DFT results

compound  space group  system  theory  remark  result  measured
FeCrLa2B8  Amm2  -  PET-OMat-S (machine-learned potential)  -  E_form -0.4 eV atom⁻¹  -
In3Ga3SeTe5  Cm  -  r2SCAN+D3(BJ)  -  CBM effective mass 0.21 m_e  -
Cu23ZnZr3Mg9  P31m  -  PBEsol  -  average DOS within approximately ±0.4 eV of the Fermi level 0.420 states/eV per atom  -
TiSi3TaC5  P3m1  substitutional W on the Ta site, 1 out of 4  r2SCAN+SOC  doubtful: it includes the strain energy of another functional's geometry  substitutional energy 0.9 eV  -
Sr2AlGeAs  P-1  -  HSE06  -  unit-cell parameter a 4.284 Å; cell length b 7.680 Å; c lattice constant 9.470 Å  -
InAgRbCl6  C2  neutral In self-interstitial, supercell size: 27 atoms, reference: pure elements  r2SCAN  -  formation enthalpy -5.0 eV  -
TaMoRu3Pt3  P-6m2  Cu substituting for Pt, 1 in 9  r2SCAN  -  substitutional energy 1.0 eV  -
Ta2Sr3O8  R-3m  neutral Sr vacancy (4-fold site), supercell of 52 atoms  GAM  doubtful: the cell's symmetry or starting geometry may have kept it from a lower structure  theoretical ε(lowest unoccupied) − ε(highest occupied) 0.000 eV  -
Al2CuPtRu2  Cmmm  -  PBEsol  -  mean atomic volume 13 A^3/atom  -
Zn2AgMg5  Fmmm  neutral Mg vacancy (14-fold site), supercell size: 32 atoms, reference: pure elements  LDA  doubtful: it includes the strain energy of another functional's geometry  formation enthalpy 1.7 eV  -
PdKCsH4  I-4m2  (100) facet, t_film = 9.1 Å  HISS+SOC  -  ionization potential 5.6 eV  -
MgAgCl3  R-3  -  PET-MAD-S 1.6 (machine-learned potential)  -  elastic stiffness coefficient c11 60.24 GPa; elastic stiffness coefficient c12 34.52 GPa; elastic stiffness coefficient c13 31.88 GPa; elastic stiffness coefficient c33 36.17 GPa; elastic stiffness coefficient c44 -0.07 GPa  -
RhMnCl6  C2  -  HSE06  doubtful  theoretical E_g 1.2 eV  -
SnFrBr3  Pm-3m  neutral Fr self-interstitial, supercell size: 35 atoms, reference: pure elements  r2SCAN  doubtful  formation enthalpy 0.1 eV  -
L12 FeNi3  -  substitutional Hf on the Fe site, 1 out of 8  HISS  -  average DOS within approximately ±0.4 eV of the Fermi level 0.155 states/eV per atom; spin polarisation of the electronic states near the Fermi level 8.48 %; net spin magnetisation per cell 36.84 Bohr magnetons; maximum spin magnetic moment on a single atom 3.677 Bohr magnetons  -
BiLa2SbTe2  P-4m2  substitutional Pb on the Bi site, 1 out of 4  SevenNet-0 (machine-learned potential)  -  substitutional energy 0.2 eV  -
InNbO4  P2/c  Li substituting for In, 1 in 8  MS1  -  net spin magnetisation per cell 2 Bohr magnetons; maximum spin magnetic moment on a single atom 0.650 Bohr magnetons  -
Co2CaSi2  I4/mmm  (100) facet, t_film = 7.7 Å  PBEsol  -  average nearest-neighbour interatomic distance 2.365 Å; height difference between the highest and lowest nuclei in the film 5.954 Å; smallest interatomic separation 2.191 Å  -
ScLa3Mg4  P4/mmm  -  MS-B86bl  -  average DOS within approximately ±0.4 eV of the Fermi level 1.035 states/eV per atom  -
Mo2W2Cr2VTa  P-4m2  -  PBEsol  -  average DOS within approximately ±0.4 eV of the Fermi level 0.541 states/eV per atom; excess enthalpy over a mechanical mixture of P-4m2 TaVW4Mo2 and P-4m2 TaVCr4Mo2 37.08 meV/atom  -
HgCs2F6  Fm-3m  neutral Cs self-interstitial, supercell of 36 atoms  HSE06  doubtful: the run may have ended in a false, metastable or unconverged electronic or spin state  average DOS within approximately ±0.4 eV of the Fermi level 0.483 states/eV per atom  -
PdAu2Sn4  C2/m  -  PBEsol  -  mean atomic volume 23 A^3/atom  -
Mo2TaSeS5  Cm  -  vdW-DF2  doubtful: it includes the strain energy of another functional's geometry  excess enthalpy over a mechanical mixture of Cm TaMo2Se6 and Cm TaMo2S6 -1.841 meV/atom  -
thorium(IV) nitride (Th3N4)  R-3m  neutral Th vacancy (4-fold site), supercell of 28 atoms  DD-PBE0  -  theoretical widest gap in the density of states around E_F 2.309 eV; theoretical ε(lowest unoccupied) − ε(highest occupied) 0.274 eV  undoped Th3N4 (R-3m): band gap = 1.7 eV
SnHfS4  Imma  -  PBEsol  -  mean atomic volume 23 A^3/atom  -
Pt3Ti2ZrSi3  P3m1  -  TM  -  theoretical E_g 1.1 eV  -
V3BaO8  P2_1/m  substitutional F on the O site (site 3 of 6), 1 out of 32  PBEsol  -  net spin magnetisation per cell 3 Bohr magnetons; maximum spin magnetic moment on a single atom 0.565 Bohr magnetons  -
Ta  P63/mmc  -  r2SCAN  -  average DOS within approximately ±0.4 eV of the Fermi level 0.714 states/eV per atom  -
Tl2CuAgCl6  I4/mmm  (100) facet, t_film = 13.7 Å  SevenNet-0 (machine-learned potential)  -  surface formation energy 0.1 J/m²  -
HfTa2MoC4  I-4m2  neutral Hf vacancy, 32-atom cell  HSE12s  -  average DOS within approximately ±0.4 eV of the Fermi level 0.195 states/eV per atom  -
Ni2Co5Mn3  P4/mmm  substitutional Ir on the Co site (site 3 of 3), x_Ir = 20%  optB88-vdW  not the ground state; doubtful  net spin magnetisation per cell 8.758 Bohr magnetons; maximum spin magnetic moment on a single atom 1.873 Bohr magnetons  -
Fe2GdB2  I4/mmm  (100) facet, t_film = 5.4 Å  PBEsol+SOC  -  surface formation energy 2.8 J/m²  -